[HSE] AlN₇Sc₆ (I4/mmm), 1.5 GPa: calculated smallest direct gap = 0.981 eV
[LDA+U] B₂CoGaO₆ (R-3), NM calculation (remark: doubtful: it includes the strain energy of another functional's geometry): relative energy (reference: run with ferromagnetic initial moments) = -888.3 meV per Co atom
[r²SCAN] InGaB4 (Immm): E_form = 0.5 eV atom⁻¹
[DFT-LDA] Pd₂Sn₂Y (I4/mmm): average DOS within approximately ±0.2 eV of the Fermi level = 0.520 states/eV per atom
[HSE] Bi₂NiRuTi₂ (I-42d): E_form = -0.4 eV atom⁻¹
[MACE-MPA-0 (machine-learned potential)] Cd₇S₅SeTe (R3m): atomic volume = 22 A^3/atom
[r²SCAN] Cd5BeS3Se3 (P3m1): atomic volume = 25 A^3/atom
[vdW-DF2] Cu₇Pb (Fm-3m): Voigt-Reuss-Hill Poisson ratio ν_VRH = 0.380, longitudinal acoustic velocity (polycrystalline average) = 3.720 km s⁻¹, shear sound speed (polycrystalline) = 1.637 km s⁻¹, elastic-constant Debye temperature TD = 222.5 K
[DFT-LDA] Au₄HfScSi₂ (Amm2) (remark: doubtful: it includes the strain energy of another functional's geometry): E_form = -0.5 eV atom⁻¹
[TM] Mg₅RhZn (P4/mmm): atomic volume = 19 A^3/atom
[rev-vdW-DF2] SeSn₂Te (Cm), uniaxial [100] strain of +0.5% (remark: doubtful: the gap is so narrow that the bands may be inverted): effective mass of electrons = 0.18 mₑ
[HSE06+D3] sulphur dioxide (Aea2), uniaxial [010] strain of -2%: atomic volume = 19 A^3/atom; vs measured: unstrained SO2 (Aea2): volume = 18.45 Å³/atom (143 K, diffraction)
[r²SCAN] Cu₅Pb (C2/m): density = 10.29 g/cc, average nearest-neighbor distance = 2.543 Å, lattice parameter along the a axis = 8.376 Å, unit-cell edge length b = 3.578 Å, unit-cell edge length c = 5.918 Å, lattice parameter β (conventional cell) = 107.1 deg
[HSE] Al₃Co₂Fe (I4/mmm), I4/mmm ordered phase, 56% dissimilar pairs (remark: doubtful: it includes the strain energy of another functional's geometry): E_form = -0.3 eV atom⁻¹
[PET-OMAD-S (machine-learned potential)] Pt₂SnY (P6₃/mmc), uniaxial [1-100] strain of +3%: E_strain = 7.246 meV/atom, uniaxial stress (+ tensile, − compressive) = 3.700 GPa
[HSE] θ-Al2O3 (C2/m), +1.2% uniaxial strain along [100]: lattice parameter along the a axis = 11.94 Å, unit-cell edge length b = 2.901 Å, unit-cell edge length c = 5.596 Å, density = 3.602 g/cc, average nearest-neighbor distance = 1.785 Å, minimum first-shell distance around O = 1.753 Å; vs measured: Al2O3 (C2/m): a = 11.86, c = 5.63 Å (powder, X-ray diffraction, on the paper's own axes); unstrained Al2O3 (θ, C2/m): density = 3600 kg/m³ (approximate value)
[rev-vdW-DF2] HfPtS₈Sn₂ (P2/m), cell parameters taken from HfSn₂PtSe₈: calculated bandgap energy = 0.6 eV
[r²SCAN] tetragonal hafnia, [001]–[110] shear strain: +1.5%: calculated bandgap energy = 5.3 eV; vs measured: unstrained HfO2 (phase not stated): band gap = 5.8 eV (approximate)
[PET-OMat-S (machine-learned potential)] CFeGaZr₂ (P4/mmm) (remark: not the ground state): atomic volume = 16 A^3/atom
[PBEsol+D3(BJ)] cubic antiperovskite Ca₃OSn, +1.5% (110) biaxial strain: atomic volume = 21 A^3/atom; vs measured: unstrained Ca3OSn (Pm-3m): volume = 22.59 Å³/atom (diffraction)
[DFT-LDA] rhombohedral tungsten disulfide, uniaxial [1-100] strain of +1.5%: calculated bandgap energy = 1.0 eV; vs measured: unstrained WS2 (3R, R3m): optical gap = 2.07 eV
[GGA-PBEsol] Al₃Zr₂ (Fdd2), -2% (001) biaxial strain: reflectivity at 589 nm = 52.43 %, index of refraction at 589 nm = 3.602, extinction coefficient k at 589 nm = 3.019, index of refraction at 193 nm = 1.498, extinction coefficient k at 193 nm = 2.807
[r²SCAN] δ-Al₃Pd₂, uniaxial [1-100] strain of +1%: lattice parameter along the a axis = 4.246 Å, unit-cell edge length c = 5.150 Å, density = 6.111 g/cc, average nearest-neighbor distance = 2.528 Å, minimum first-shell distance around Al = 2.519 Å, maximum first-shell bond length around aluminum = 3.071 Å; vs measured: unstrained Al3Pd2 (P-3m1): density = 6.132 g/cm³ (X-ray); unstrained Al3Pd2 (hexagonal, P-3m1): a = 4.216, c = 5.166 Å (X-ray diffraction)
[GW (G0W0@PBEsol)] CuAu-ordered GaInP₂, +1.2% (001) biaxial strain: calculated smallest direct gap = 1.529 eV; vs measured: unstrained Ga0.5In0.5P (alloy, F-43m): band gap = 1.9 eV (298 K, direct, random alloy (disordered Ga/In))